Measurements on unstrained WS2 (R3m) find a volume of 17.74 Å³/atom (diffraction).
Task: estimate the vdW-DF-C09 result for 3R-WS2 in R3m (-2.4% biaxial strain in the (0001) plane).
Answer: volume per atom 17 Å³ per atom

Q: What does GGA-PBE give for In5PAs2Sb2 in R3m (+2% biaxial strain in the (0001) plane)?
A: The volume per atom is 33 Å³ per atom.

Task: estimate the GGA-PBEsol result for β-Sn$_3$N$_4$ in P6$_3$/m.
Answer: volume per atom 17 Å³ per atom

Task: estimate the PW91 result for Zr$_2$CTl MAX phase.
Answer: volume per atom 19 Å³ per atom

Q: What does GGA-PBEsol give for ZrTi$_2$N$_3$ in I4/mmm?
A: The volume per atom is 10 Å³ per atom.

Q: What does SevenNet-l3i5 (machine-learned potential) give for TaIr$_3$O$_8$ in Cmmm (-0.75% uniaxial strain along [001])?
A: The volume per atom is 11 Å³ per atom.

Q: What does PET-MAD-S 1.6 (machine-learned potential) give for ThCr2Si2-type BaRu$_2$As$_2$?
A: The volume per atom is 21 Å³ per atom.

Task: estimate the PET-OMAD-S (machine-learned potential) result for GeSc$_2$Se$_2$Te$_2$ in Imm2.
Answer: volume per atom 25 Å³ per atom

Experimentally, Li2Pd (P6/mmm) has a volume of 14.02 Å³/atom (diffraction).
Q: What does r²SCAN give for Li$_2$Pd in P6/mmm?
A: The volume per atom is 14 Å³ per atom.

Measurements on unstrained CaAgAs (P-62m) find a volume of 21.32 Å³/atom (diffraction).
Q: What does PET-MAD-S 1.6 (machine-learned potential) give for CaAgAs in P$\bar{6}$2m (+1.6% biaxial strain in the (0001) plane)?
A: The volume per atom is 22 Å³ per atom.

Q: What does PET-OMAD-S (machine-learned potential) give for AgCuAl$_6$ in P4/mmm (+1.6% biaxial strain in the (001) plane)?
A: The volume per atom is 16 Å³ per atom.

Q: What does rigid-ion Morse (force field) give for ordered Ge$_{0.5}$Si$_{0.5}$O$_2$ in P$\bar{4}$2$_1$m (+2% biaxial strain in the (001) plane)?
A: The volume per atom is 9 Å³ per atom.

Q: What does GGA-PBE give for CuPt-ordered Al$_{0.5}$Ga$_{0.5}$As?
A: The volume per atom is 24 Å³ per atom.

Experiment gives LaCuO3 (P4/mmm) a volume of 11.59 Å³/atom (diffraction).
Q: What does SevenNet-l3i5 (machine-learned potential) give for cubic LaCuO$_3$ (started as P4/mmm)?
A: The volume per atom is 12 Å³ per atom.

As measured, unstrained KNbO3 (P4mm) has a volume of 12.98 Å³/atom (diffraction).
Q: What does optB88-vdW give for rhombohedral perovskite KNbO$_3$ (-2.4% uniaxial strain along [11-20])?
A: The volume per atom is 13 Å³ per atom.

Q: What does MACE-MPA-0 (machine-learned potential) give for ordered Hf$_{0.5}$Zr$_{0.25}$Ti$_{0.25}$O$_2$ in I$\bar{4}$2m (+1% biaxial strain in the (001) plane)?
A: The volume per atom is 11 Å³ per atom.

Q: What does GGA-PBE give for CuAu-ordered GaSb$_{0.5}$As$_{0.5}$ in P$\bar{4}$m2 (+1% biaxial strain in the (001) plane)?
A: The volume per atom is 27 Å³ per atom.

Task: estimate the MACE-MPA-0 (machine-learned potential) result for ordered PbTi$_{0.5}$Hf$_{0.5}$O$_3$ in P4/mmm.
Answer: volume per atom 14 Å³ per atom

Task: estimate the GGA-PBEsol result for B$_3$As$_2$Sb in P3m1.
Answer: volume per atom 15 Å³ per atom

Task: estimate the PBE+D3 result for ordered Cd$_{0.5}$Zn$_{0.5}$Te in Pmn2$_1$ (-1% biaxial strain in the (001) plane).
Answer: volume per atom 31 Å³ per atom

Q: What does PBE+D3(BJ) give for ordered GaTe$_{0.25}$Se$_{0.5}$S$_{0.25}$ in R3m (-2.4% biaxial strain in the (0001) plane)?
A: The volume per atom is 24 Å³ per atom.

Experiment gives unstrained NbRh (Pmma) a volume of 15.25 Å³/atom (diffraction).
Task: estimate the r²SCAN result for NbRh in Pmma (+1% uniaxial strain along [010]).
Answer: volume per atom 16 Å³ per atom

In experiments on unstrained SiO2 (C2221), the volume is 15.08 Å³/atom (diffraction).
Q: What does GGA-PBE give for orthorhombic tridymite (SiO2) in C2221 (+1% uniaxial strain along [001])?
A: The volume per atom is 16 Å³ per atom.

Q: What does r2SCAN+D3(BJ) give for ordered Ta$_{0.5}$Nb$_{0.5}$WSe$_4$ in P$\bar{6}$m2 (-0.5% uniaxial strain along [11-20])?
A: The volume per atom is 21 Å³ per atom.